Simulation summary

At the HSE06 level, a neutral O monovacancy (4-fold site) in BiFeAl2O6 (R3, rhombohedral) (40-site supercell) (remark: not the ground state; doubtful) shows a computed max. energy gap near EF of 1.133 eV.
According to HSEsol, a neutral Se vacancy (site 4 of 5) in Hg6SSe5 (Cm) (24-atom cell) has a computed max. energy gap near EF of 0.513 eV and a computed E_gap (HOMO-LUMO) of 0.513 eV.
At the HSE06 level, an In atom occupying a Ga lattice site (site 1 of 4) in Ga2AlNP2 (Cm, monoclinic) (1 out of 12) shows a computed max. energy gap near EF of 0.845 eV and a computed E_gap (HOMO-LUMO) of 0.845 eV.
According to DSH, an Al atom occupying a Ga lattice site in Ga2S2Te (I41md, tetragonal) (1 out of 12) has a computed max. energy gap near EF of 3.547 eV and a computed E_gap (HOMO-LUMO) of 3.547 eV.
At the HISS level, neutral H in an interstitial position in TaNbO5 (Cc, monoclinic) (28-site supercell) shows a computed max. energy gap near EF of 3.189 eV, a computed E_gap (HOMO-LUMO) of 2.182 eV, a total spin moment ms of the cell of 1 Bohr magnetons and a max. atomic spin moment ms of 0.459 Bohr magnetons.
At the PBEsol level, a neutral Si monovacancy (site 4 of 5) in GeSi5 (P-6m2, hexagonal) (48-site supercell) (remark: doubtful: the cell, or its vacuum, may be too small for this result) shows a computed max. energy gap near EF of 0.229 eV and a computed E_gap (HOMO-LUMO) of 0.229 eV.
According to HSE06, Ta substituting for Nb in Ca2LaNbO6 (Pc) (1 in 4) has a computed max. energy gap near EF of 5.247 eV and a computed E_gap (HOMO-LUMO) of 5.247 eV.
At the PBE0 level, a Fe atom occupying a Cu lattice site in RaCuB2O5 (C2, monoclinic) (1 out of 6) (remark: doubtful) shows a computed max. energy gap near EF of 2.719 eV.
According to HISS, a sheet of Zr3TiS8 has a computed max. energy gap near EF of 2.012 eV and a computed E_gap (HOMO-LUMO) of 2.012 eV.
According to HSE06, a Br atom occupying a Te lattice site in Sr2OTe (Cmcm, orthorhombic) (1 out of 8) has a computed max. energy gap near EF of 2.105 eV and a computed E_gap (HOMO-LUMO) of 0.000 eV.
According to mBJ, a Hg atom occupying an Al lattice site in CaAlTaO5 (C2/c, monoclinic) (1 out of 4) has a computed max. energy gap near EF of 3.074 eV and a computed E_gap (HOMO-LUMO) of 0.797 eV.
According to DD-r2SCANH+SOC, a Hg atom occupying a Cd lattice site in wurtzite-stannite copper cadmium germanium sulfide (Hg doping level: 25%) (remark: doubtful: differences from other cells or methods may come from unequal k-meshes, smearings or other settings) has a computed max. energy gap near EF of 1.599 eV and a computed E_gap (HOMO-LUMO) of 1.599 eV. When undoped Cu2CdGeS4 (orthorhombic wurtzite-like, Pmn21) is measured, the band gap is 2.05 eV (quoted from earlier experiment).
At the HSE06 level, Sc substituting for Hf in Ba3Hf2O7 (I4/mmm) (1 in 4) shows a computed max. energy gap near EF of 4.601 eV, a computed E_gap (HOMO-LUMO) of 0.000 eV and a max. atomic spin moment ms of 0.390 Bohr magnetons.
At the mBEEF level, K2TeBr4I2 (I4/m, tetragonal) shows a computed max. energy gap near EF of 2.016 eV and a computed E_gap (HOMO-LUMO) of 2.016 eV.
According to HSE06, a Mg atom occupying a W lattice site (site 1 of 2) in gamma-tungsten trioxide (1 out of 8) (remark: doubtful: the moment doesn't fit the electron count, so bands are partly filled on this k-mesh) has a computed max. energy gap near EF of 1.232 eV, a computed E_gap (HOMO-LUMO) of 0.000 eV, a total spin moment ms of the cell of 3.5 Bohr magnetons and a max. atomic spin moment ms of 0.755 Bohr magnetons. When undoped WO3 (P21/c) is measured, the band gap is 2.8 eV (approximate).
According to HSE06, PbCO2Cl (C2/m) has a computed max. energy gap near EF of 4.497 eV and a computed E_gap (HOMO-LUMO) of 4.497 eV.
At the PBE0 level, a neutral Zr monovacancy (site 1 of 2) in Lu4Zr3O12 (P-1, triclinic) (38-site supercell) shows a computed max. energy gap near EF of 2.862 eV, a computed E_gap (HOMO-LUMO) of 2.840 eV, a total spin moment ms of the cell of 4 Bohr magnetons and a max. atomic spin moment ms of 0.838 Bohr magnetons.
At the GW (G0W0@r2SCAN) level, a Pb atom occupying a Cd lattice site (site 4 of 4) in ordered Mg0.2Cd0.8S0.6Se0.4 (Cm, monoclinic) (1 out of 16) shows a computed max. energy gap near EF of 2.021 eV and a computed E_gap (HOMO-LUMO) of 2.021 eV.
At the PBEsol level, a Sb atom occupying a Si lattice site in high-pressure clinoenstatite (magnesium metasilicate) (Sb doping level: 12.5%) shows a computed max. energy gap near EF of 2.454 eV and a computed E_gap (HOMO-LUMO) of 0.270 eV. Experimentally, undoped MgSiO3 (enstatite, Pbca) has a band gap of 8.8 eV (300 K, normal-incidence specular reflectance).
According to B3LYP, neutral antisite C on the N sublattice in nickel carbodiimide (NiCN2) (Cmcm, orthorhombic) (32-site supercell) (remark: doubtful) has a computed max. energy gap near EF of 1.258 eV, a computed E_gap (HOMO-LUMO) of 0.000 eV and a total spin moment ms of the cell of 1 Bohr magnetons.
At the DD-r2SCANH level, ordered Sc0.625In0.375N (Pmmm, orthorhombic) shows a computed max. energy gap near EF of 1.913 eV and a computed E_gap (HOMO-LUMO) of 1.913 eV.
At the HSE06 level, TiGeO4 (Cm, monoclinic) shows a computed max. energy gap near EF of 4.218 eV and a computed E_gap (HOMO-LUMO) of 4.218 eV.
At the HSE06 level, a S atom occupying an O lattice site (4-fold site) in Mg2PdO4 (Cmmm, orthorhombic) (S doping level: 12.5%) shows a computed max. energy gap near EF of 2.405 eV and a computed E_gap (HOMO-LUMO) of 2.405 eV.
At the PBEsol level, a neutral N vacancy (next to 1 Ge, 2 Y and 1 Zn) in YZnGeN3 (Cc) (36-atom cell) shows a computed max. energy gap near EF of 1.310 eV and a computed E_gap (HOMO-LUMO) of 0.099 eV.